Simulation summary

Calculations on a (100)-oriented surface of sodium magnesium tin selenide (Na2MgSnSe4) [I-4] (10.3 Å thick film) with HSE yield a calculated band gap of 2.7 eV.

With HSE, we obtain for AlGa3N2As2(010) [Cm] (5.3 Å thick film) a calculated band gap of 1.4 eV.

Calculations on a (100)-oriented film of intermetallic BaPt2Zn4 (~8 Å thick, indexed on the ordered crystal's axes, outermost Zn replaced by Mg) with HSEsol yield a calculated band gap of 0.0 eV.

Calculations on SrLaSi4 [I-4m2] with HSE yield a calculated band gap of 0.0 eV.

Calculations on a (100)-oriented film of intermetallic LaAg2Zn2 (thickness ≈ 8 Å, indices referred to the ordered cell) with HSE yield a calculated band gap of 0.0 eV.

Calculations on intermetallic CoRhCu2Al4 [Cmm2] with HSE yield a calculated band gap of 0.0 eV.

Calculations on intermetallic TiNb2Mo3(010) [Amm2] (6.8 Å thick film) with r²SCAN yield a calculated band gap of 0.0 eV.

Calculations on an isolated sheet of Ga2SeS [P2/m] (2-layer stack) with HISS yield a calculated band gap of 3.0 eV.

Calculations on a (0001) film of NbAu4 (about 12 Å thick ({111} on the underlying cubic axes)) with PBEsol+SOC yield a calculated band gap of 0.0 eV.

Calculations on a (11-20)-oriented surface of molybdenum carbide (Mo4C3) [R3m] (7.5 Å thick film) with DFT-LDA yield a calculated band gap of 0.0 eV.

Calculations on NiCuS4 [C2/c] with HISS yield a calculated band gap of 0.0 eV.

Calculations on the (010) surface of Zr5FePt2 [Pbam] (10.3 Å film) with HSE yield a calculated band gap of 0.0 eV.

Calculations on a sheet of Mo4Se7S [R3m] (2 layers) with HSE06+D3 yield a calculated band gap of 1.8 eV.

With HSE, we obtain for CrB-type GaSc(100) (4.0 Å thick film) a calculated band gap of 0.0 eV.

With TPSS, we obtain for BiSbSi2O7 [C2] a calculated band gap of 2.3 eV.

Calculations on the (001) surface of Y3Ge2Si2 [C2/m] (6.7 Å film) with HSE yield a calculated band gap of 0.0 eV.

Calculations on Mg4SiGeO8 [P3m1] with HSE yield a calculated band gap of 5.9 eV.

Calculations on intermetallic Ag2GaAl6(100) [C2/m] (12.7 Å thick film) with GGA-PBEsol yield a calculated band gap of 0.0 eV.

With HSE, we obtain for a (110)-oriented surface of iridium cobalt germanide (Ir2CoGe4) [C2/m] (9.8 Å thick film) a calculated band gap of 0.0 eV.

Calculations on Cd3Mg2SSe4(11-20) [R3m] (6.3 Å thick film) with HSE yield a calculated band gap of 2.8 eV.

With HSE, we obtain for magnesium rhodium germanide (MgRh4Ge6) [I-42m] a calculated band gap of 0.0 eV.

Calculations on Co6NiAgCu4 [Cm] with HSE yield a calculated band gap of 0.0 eV.

With SG4, we obtain for Cu2GeS3 [Imm2] a calculated band gap of 0.0 eV. Measurements on Cu2GeS3 (Cc) find a band gap of 1.65 eV (powder, 295 K, quantum-efficiency edge).

Calculations on a (100)-oriented surface of NaAuO2 (sodium aurate) [Cmcm] (9.0 Å thick film) with HSE yield a calculated band gap of 2.4 eV.

With HSE, we obtain for intermetallic Ta2Nb9(001) [C2/m] (12.4 Å thick film) a calculated band gap of 0.0 eV.

With HSE03, we obtain for the (100) surface of CoNi [Pnma] (8.5 Å film) a calculated band gap of 0.0 eV.

Calculations on a (010)-oriented surface of thallium indium fluoride (TlInF3) [C2/m] (8.7 Å thick film) with GGA-PBEsol yield a calculated band gap of 2.2 eV.

With HSE, we obtain for the (11-20) surface of LaIrCoO6 [P312] (10.1 Å film) (remark: doubtful) a calculated band gap of 0.8 eV.

Calculations on a sheet of Ni5AsTe2 [I4/mmm] (3 layers) with HSE06+D3(BJ) yield a calculated band gap of 0.0 eV.

Calculations on wurtzite boron phosphide with HSE06@PBE yield a calculated band gap of 1.7 eV. Experiment gives BP (adamantine, F-43m) a band gap of 2.0 eV (300 K).

With HSEsol, we obtain for intermetallic Ti3Ni2Al [P4/mmm] a calculated band gap of 0.0 eV.

With HISS, we obtain for an isolated sheet of AsSeCl [P63mc] (5-layer stack) a calculated band gap of 0.0 eV.